Computed values

We ran r2SCAN on InVCo2 (P4/mmm) and found that its ΔHf is -0.1 eV per atom.

We ran r²SCAN+rVV10 on YBaCl5 (C2/c) and found that its ΔHf is -2.8 eV per atom.

We ran r2SCAN on Ni15Co (P4/mmm) and found that its ΔHf is 0.0 eV per atom.

We ran r2SCAN on PaBiNa2O6 (R3) and found that its ΔHf is -2.3 eV per atom.

We ran r2SCAN on PdRhBa3 (P21/m) and found that its ΔHf is -0.3 eV per atom.

We ran r2SCAN on Th6Mn23-type Fe23Y6 and found that its ΔHf is 0.0 eV per atom.

When Sn4Pt3 (R-3m) is calculated with r2SCAN, the ΔHf is -0.5 eV per atom.

We ran r2SCAN on RaHfTeO6 (P-31c) and found that its ΔHf is -2.5 eV per atom.

When RbHg3F9 (P6/mmm) is calculated with r2SCAN, the ΔHf is -1.6 eV per atom.

When phosphorus oxynitride (P32) is calculated with r2SCAN, the ΔHf is -1.3 eV per atom. Experimentally, PON (alloy, I-42d) has a formation enthalpy of -371.7 kJ/mol (298 K, high-temperature solution calorimetry in sodium molybdate melt).

We ran r²SCAN+rVV10 on Cs2CuBr7 (I4/mmm) and found that its ΔHf is -1.0 eV per atom.

When Sc2Co2Sn (Cmmm) is calculated with r2SCAN, the ΔHf is -0.4 eV per atom.

When OsBa3LiO6 (R-3c) is calculated with r2SCAN, the ΔHf is -2.4 eV per atom.

We ran r²SCAN+rVV10 on Bi2Sn2KRb (P3m1) and found that its ΔHf is -0.3 eV per atom.

When AgCuY2 (P4/mmm) is calculated with r2SCAN, the ΔHf is -0.3 eV per atom.

When LiBSe3 (P-1) is calculated with r2SCAN, the ΔHf is -0.5 eV per atom.